Computed values

Within GFN1-xTB (tight binding), zinc blende BrCu (+2% biaxial strain in the (111) plane, other dimensions held) is found to have an energy relative to the unstrained cell of 6.651 meV/atom and a mean in-plane stress, positive in tension of 2.086 GPa.
Within DFT (PBE), C2Nb3V (space group P3m1, No. 156) (+4.5% shear strain between [1-100] and [11-20]) (remark: doubtful: the k-mesh, or the interpolation on it, may be too coarse) is found to have a lowest optical phonon at the zone centre (negative if imaginary) of 67.32 cm⁻¹.
Within PET-OMat-S (machine-learned potential), BiO3Rb (space group Pm-3m, No. 221) (-0.8% uniaxial strain along [110]) is found to have an energy relative to the unstrained cell of 0.440 meV/atom and a uniaxial stress, positive in tension of -1.101 GPa.
BaBiMnPb (space group Imm2, No. 44) (+1.2% uniaxial strain along [001]) was studied in PET-OMat-S (machine-learned potential) (remark: doubtful: it relaxed to a cell whose proportions differ from the given one's by over 8%), where its energy relative to the unstrained cell equals 0.141 meV/atom and its uniaxial stress, positive in tension equals 0.156 GPa.
CN2Ta3 (space group Amm2, No. 38) (+2.4% uniaxial strain along [100]) was studied in DFT (PBEsol), where its lattice constant a equals 2.982 Å, its lattice constant b equals 9.115 Å, its lattice constant c equals 5.143 Å, its density equals 13.85 g/cm³, its mean distance to the nearest neighbour equals 2.089 Å and its shortest distance from Ta to its first shell of neighbours equals 2.032 Å.
Ge3Mn2Sc3 (space group Cmcm, No. 63) was studied in DFT (PBE), where its calculated gap between filled and empty bands at the mesh's k-points, which can be wider than the band gap (0 if under 0.1 eV) equals 0.00 eV.
Within DFT (PBE), a sheet of NbOBrI is found to have an electron affinity of 4.40 eV.
MoSeTe (space group P-6m2, No. 187) (+1.5% biaxial strain in the (0001) plane) was studied in DFT (PBEsol) (remark: doubtful: the gap is so narrow that the bands may be inverted), where its hole mass (harmonic mean over directions) equals 0.844 m_e.
Within DFT (PBEsol), Ga6InAlN8 (space group P-42m) (+1% biaxial strain in the (001) plane, other dimensions held) is found to have an energy relative to the unstrained cell of 2.689 meV/atom and a mean in-plane stress, positive in tension of 3.822 GPa.
Within revPBE, Cd2C (space group Fm-3m) is found to have a calculated band gap of 0.00 eV.
AlBN2 (space group R3m) (-2% biaxial strain in the (0001) plane) was studied in HSE06@PBE, where its calculated smallest direct gap equals 5.368 eV.
Within WC, As4MoNb (space group Cm, No. 8) (+2.4% uniaxial strain along [010]) is found to have a calculated band gap of 0.00 eV.
AlMn (space group Pm-3m) was studied in DFT (PBEsol) (remark: without LO-TO splitting), where its top optical phonon equals 346 cm-1.
Within DFT (PBE), CCo2S (space group Pmn2_1, No. 31) (-0.5% biaxial strain in the (010) plane) is found to have a density of states within about 0.2 eV of the Fermi level of 0.758 states/eV per atom, an energy relative to the unstrained cell of 0.623 meV/atom and a mean in-plane stress, positive in tension of -1.668 GPa.
GeBi2Te4 (space group R-3m) (-2% biaxial strain in the (0001) plane) was studied in rVV10, where its lattice constant a equals 4.346 Å, its lattice constant c equals 42.75 Å, its density equals 7.129 g/cm³, its mean distance to the nearest neighbour equals 3.070 Å, its shortest distance from Te to its first shell of neighbours equals 3.042 Å and its longest distance from Te to its first shell of neighbours equals 3.307 Å. When unstrained GeBi2Te4 (R-3m) is measured, a = 4.318, c = 41.217 Å (300 K, powder XRD). When unstrained GeBi2Te4 (trigonal, R-3m) is measured, the density is 7.512 g/cm³ (X-ray density).
FeMnSSe (space group R3m, No. 160) (+1.2% biaxial strain in the (10-10) plane) was studied in MACE-MPA-0 (machine-learned potential), where its energy relative to the unstrained cell equals 1.544 meV/atom and its mean in-plane stress, positive in tension equals 1.181 GPa.
Within DFT-LDA, Mn3Sn2V3 (space group Pm, No. 6) (+2% uniaxial strain along [010], other dimensions held) is found to have a density of states within about 0.2 eV of the Fermi level of 0.987 states/eV per atom, a spin polarisation near the Fermi level of 8.55 % and a largest spin moment on one atom of 1.454 μB.
Within DFT (PBE), MoP3TaW (space group P-6m2, No. 187) (P-6m2 order with 14% unlike pairs) is found to have a calculated band gap of 0.00 eV.
Within HSE06@PBE, matlockite-type SrFBr (space group P4/nmm) (+1.8% shear strain between [001] and [110]) is found to have a calculated band gap of 6.39 eV.
Within MACE-MPA-0 (machine-learned potential), Cl9K3Sb2 (space group P321, No. 150) (-1.5% biaxial strain in the (0001) plane) is found to have a volume of 33.8 Å³/atom.
Within rev-vdW-DF2, 2H-Te2W is found to have a lattice constant a of 3.536 Å, a lattice constant c of 14.12 Å, a density of 9.540 g/cm³ and a mean distance to the nearest neighbour of 2.737 Å. Measurements on Te2W (Pmn21) find a density of 9.4 g/cm³.
N2SiZn (space group P3m1, No. 156) (-1% uniaxial strain along [0001]) was studied in DFT (PBEsol), where its calculated band gap equals 0.74 eV.
ordered NiGe0.25Si0.75 (space group Pm, No. 6) (+3% biaxial strain in the (001) plane) was studied in DFT (PBE), where its volume equals 13.0 Å³/atom.
Within DFT (PBEsol), Fe6Ge6Nb (space group P6/mmm, No. 191) is found to have a calculated band gap of 0.00 eV.
Within DFT (PBE), Tb2CoAl10 (space group I4/mmm) is found to have a volume of 18.9 Å³/atom.
Within PET-OMAD-S (machine-learned potential), ordered Si0.5Sn0.5 (space group Cm, No. 8) is found to have a volume of 21.1 Å³/atom.
HgMgSe2 (space group P63mc) was studied in SevenNet-l3i5+D3(BJ) (machine-learned potential), where its energy of formation equals -0.67 eV/atom.
As2GaIn4Sb3 (space group Cm, No. 8) (+1.5% biaxial strain in the (100) plane) was studied in DFT (PBEsol), where its longest distance from Sb to its first shell of neighbours equals 2.851 Å and its strain normal to the (100) plane equals -1.156 %.
Within DFT (PBEsol), LuO7ScSi2 (space group C2, No. 5) is found to have a calculated smallest direct gap of 4.806 eV.
Ca6GeO2Sn (space group P4/mmm, No. 123) was studied in r2SCAN meta-GGA (remark: doubtful: the gap is so narrow that the bands may be crossed or inverted), where its calculated band gap equals 0.13 eV.
Within SevenNet-0 (machine-learned potential), InNbO4 (space group Cmc2_1, No. 36) is found to have a volume of 13.8 Å³/atom. As measured, InNbO4 (P2/c) has a volume of 11.96 Å³/atom (diffraction).
Within DFT (PBEsol), BiCa2Cl (space group P3m1, No. 156) (on the lattice of Ca2SbCl) is found to have a mean distance to the nearest neighbour of 2.857 Å and a mean distance from the Bi site to its 6 nearest neighbours of 3.081 Å.